## CuAu-I ordered In0.5Ga0.5As
SCAN results
remark: doubtful: it includes the strain energy of another functional's geometry
formation energy per atom: -0.33 eV/atom

## HSnPO3, freestanding sheet, +2.25% uniaxial strain in its plane, at right angles to a shortest lattice vector, other dimensions held
DFT-PBEsol results
VBM depth below vacuum: 6.09 eV

## RuAl5 (R-3c, no. 167)
PET-OMat-S (machine-learned potential) results
cell volume per atom: 15.0 Å³/atom

## CsCl-type ZnPd
SevenNet-l3i5 (machine-learned potential) results
formation energy per atom: -0.56 eV/atom

## MgCd2GeO4 (P3m1, no. 156)
MACE-MPA-0 (machine-learned potential) results
remark: without LO-TO splitting
highest-frequency Γ mode without LO–TO splitting: 504 cm⁻¹

## CoNi2Si6 (Immm, no. 71), -2% uniaxial strain along [010]
DFT-r2SCAN results
calculated electronic band gap: 0.00 eV

## Pt2Ge (P63/mmc, no. 194)
DFT-PBE results
cell volume per atom: 16.0 Å³/atom

## ThBi2 (P4/nmm, no. 129)
PET-OMat-S (machine-learned potential) results
remark: without LO-TO splitting
highest-frequency Γ mode without LO–TO splitting: 108 cm⁻¹

## Zn2HgS2Se (P3m1, no. 156)
MACE-MPA-0 (machine-learned potential) results
lowest optical-branch frequency at the BZ center (negative for an imaginary mode): 32.75 cm⁻¹

## ordered Si0.5Ge0.5 (Pmma, no. 51)
DFT-PBE results
bulk modulus B: 75 GPa

## Hf4SSe5Te2 (P3m1, no. 156)
DFT-r2SCAN results
DOS near EF (about ±0.4 eV): 0.142 states/eV per atom

## NiAl4 (R-3m, no. 166)
BLYP results
cell volume per atom: 15.8 Å³/atom

## SnGeSSe (R3m, no. 160)
DFT-r2SCAN results
remark: doubtful
direction-averaged hole mass mh (harmonic mean): 0.332 m₀

## SnSi2O6 (C2, no. 5)
DFT-PBE results
formation energy per atom: -2.23 eV/atom

## HfTiN (Pmn21, no. 31)
PET-OMAD-S (machine-learned potential) results
formation energy per atom: -1.41 eV/atom

## ordered InP0.5As0.5 (C2, no. 5)
PET-MAD-S 1.6 (machine-learned potential) results
θD from elastic constants: 252.8 K

## ordered ZnS0.5Se0.5 (P-4m2, no. 115)
DFT-PBEsol results
second-order elastic constant C33: 97.63 GPa
second-order elastic constant C44: 43.21 GPa
νH: 0.309
aggregate compressional wave velocity VP: 4.853 km s⁻¹
shear sound speed (polycrystalline): 2.552 km s⁻¹
θD from elastic constants: 309.2 K

## CsKRuF6 (F-43m)
CHGNet 0.3.0 (machine-learned potential) results
cell volume per atom: 19.0 Å³/atom

## CuZn2AlSe4 (I-42m, no. 121)
DFT (LDA) results
θD from elastic constants: 296.7 K

## cinnabar HgTe, at 3 GPa
DFT (LDA) results
cell volume per atom: 25.5 Å³/atom
measured: HgTe (F-43m) at ambient pressure: volume 33.50 Å³/atom (diffraction)

## In2SeS (P63mc)
PBE+D3(BJ) results
direction-averaged hole mass mh (harmonic mean): 0.201 m₀
Hill-averaged shear modulus GH: 14.83 GPa
aggregate Young's modulus Y (VRH): 37.87 GPa
second-order elastic constant C11: 67.60 GPa
second-order elastic constant C12: 22.11 GPa

## ZrSSe (C2/m), +0.75% uniaxial strain along [010]
DFT (LDA) results
calculated electronic band gap: 0.30 eV
measured: ZrSSe (P-3m1): band gap 1.46 eV (single crystal, n-type, approximate)

## AgC6 (P6/mmm, no. 191)
DFT-PBEsol results
a-axis lattice constant: 4.250 angstrom
lattice parameter c: 5.984 angstrom
theoretical density: 3.192 g cm⁻³
⟨dNN⟩: 1.686 angstrom

## ordered Sn0.2Ge0.4Si0.4 (Cm, no. 8)
GLLB-SC results
direction-averaged hole mass mh (harmonic mean): 0.118 m₀

## InYAl4N6 (P3m1, no. 156)
HSE06@PBE results
calculated smallest direct gap: 2.694 eV

## Ge5C (P3m1, no. 156)
MS2 results
DOS near EF (about ±0.2 eV): 0.073 states/eV per atom

## Sc4YN5 (R-3m)
DFT-PBE results
DOS near EF (about ±0.2 eV): 0.026 states/eV per atom

## ordered AlP0.5As0.5 (R3m, no. 160), +0.75% biaxial strain in the (0001) plane
MACE-MPA-0 (machine-learned potential) results
cell volume per atom: 22.1 Å³/atom

## K3Cl2Br (P-6m2, no. 187)
DFT-PBE results
theoretical density: 2.164 g cm⁻³
⟨dNN⟩: 3.234 angstrom
a-axis lattice constant: 4.460 angstrom
lattice parameter c: 11.95 angstrom
average K-site bond length (6 nearest neighbors): 3.255 angstrom

## ZrNb (Cmmm, no. 65)
MACE-MPA-0 (machine-learned potential) results
cell volume per atom: 20.5 Å³/atom

## Na6Cl5I (Cmmm, no. 65)
DFT-PBEsol results
electron effective mass: 0.36 m₀

## Bi4S3Te3 (P2/m)
MACE-MPA-0+D3(BJ) (machine-learned potential) results
cell volume per atom: 30.0 Å³/atom